First-principles data

Task: estimate the HSE06 result for Hg5O4I2 in C2/m.
Answer: calculated minimum direct energy gap 2.70 eV

Q: What does r2SCAN give for Ba1 F5 La1 in P4/mmm, tetragonal?
A: The magnetic moment per atom is 0.00 Bohr magnetons per atom.

Task: estimate the PBE result for Hf2 S5 Sn1 in P3m1, trigonal.
Answer: formation energy per atom -1.27 eV/atom

Task: estimate the r2SCAN result for KGdPd6O8 in Pm-3.
Answer: crystal density 8.14 g/cm³, decomposition energy (negative if stable) -44 meV atom⁻¹, cohesive energy 4.50 eV/atom and electronic DOS g(E_F) 0.15 per eV per atom

Task: estimate the r2SCAN result for LiMg2OsH5 in I4mm.
Answer: V/N 8.8 Å^3/atom

Task: estimate the r2SCAN result for Ba1 I3 Li1 in P21/m, monoclinic.
Answer: crystal density 4.51 g/cm³ and cohesive energy 3.26 eV/atom

Task: estimate the r2SCAN+U result for Co1 I1 Na1 O6 in P312, trigonal (remark: the magnetic order is undecided).
Answer: maximum magnetic moment on an individual atom 0.91 μ_B, μ_0M_s 0.11 T and magnetic energy difference ΔE = E_other − E_FM (lowest-energy other order) 0.0 meV per magnetic atom

Task: estimate the r2SCAN result for B3 C1 N2 Na1 in Amm2, orthorhombic.
Answer: B_0 110 GPa

Task: estimate the HSE06 result for Co2PoI5 in P1.
Answer: calculated E_g 1.20 eV

Task: estimate the r2SCAN+rVV10 result for Cs1 F5 Mg1 Pd1 in Cmcm, orthorhombic.
Answer: formation energy per atom -2.72 eV/atom

Task: estimate the r2SCAN result for Cl6 Cr1 Li1 Mn1 in R3, rhombohedral.
Answer: decomposition energy (negative if stable) 27 meV atom⁻¹

Q: What does r2SCAN give for Na1 Pb6 Pr1 in P63/mmc, hexagonal?
A: The crystal density is 9.84 g/cm³ and the electronic DOS g(E_F) is 0.501 per eV per atom.

Task: estimate the r2SCAN result for Eu1 F2 in Fm-3m, cubic.
Answer: crystal density 6.44 g/cm³, decomposition energy (negative if stable) -79 meV atom⁻¹ and cohesive energy 5.40 eV/atom
In experiments on Eu1 F2 (Fm-3m), the density is 6.495 g/cm³ (cubic).

Task: estimate the r2SCAN+rVV10 result for RbHSe·H2O in Cmc21, orthorhombic.
Answer: calculated E_g 3.52 eV

Q: What does PBE give for Ga1 Os1 Ti1 in P63/mmc, hexagonal?
A: The formation energy per atom is -0.28 eV/atom.

Task: estimate the PBE result for B2 Mo2 Ni1 in Immm, orthorhombic.
Answer: V/N 10.4 Å^3/atom
Measurements on it find a volume of 10.23 Å³/atom (diffraction).